Crystal  Symmetry  Case  Theory  Cell volume per atom [Å³ per atom]  experiment
FeO  Fm-3m  started as I4/mmm  PBE  10  volume = 10.12 Å³/atom (298 K, diffraction)
W₃Ag₂  Fmmm  (100) biaxial strain, ε = -1.2%  PET-MAD-S 1.6 (machine-learned potential)  16  -